Crystal	Space group	System	Method	Remark	Result	measured
Al2SbAs	P-4m2, No. 115	superlattice period 3 + 3	PET-OMAD-S (machine-learned potential)	-	mean atomic volume 25.9 Å³/atom	-
Au2Ni2Pd2InGe	P3m1, No. 156	superlattice period 1 + 1	PET-OMat-S (machine-learned potential)	-	mean atomic volume 16.1 Å³/atom	-
InGaSeTe	-	nanosheet	PBE0@PBE	-	computed E_g 1.74 eV	-
NiIr	P4/mmm, No. 123	superlattice period 1 + 1	PBE	-	formation energy per atom 0.04 eV/atom	-
LuTlPI	-	nanosheet	rVV10	doubtful: it includes the strain energy of another functional's geometry	formation energy per atom -0.98 eV/atom	-
Ni4Si3Ge	Pm, No. 6	-	PBE	-	mean density of states in a window of roughly ±0.4 eV centred on E_F 0.299 states/eV per atom	-
WS2 (tungsten disulfide)	P63/mmc, No. 194	-	optB88-vdW	-	mean atomic volume 18.4 Å³/atom	volume = 17.68 Å³/atom (diffraction)
Ge2N2O	Cmc21, No. 36	-	PBE+D3(BJ)	-	computed E_g 2.92 eV	-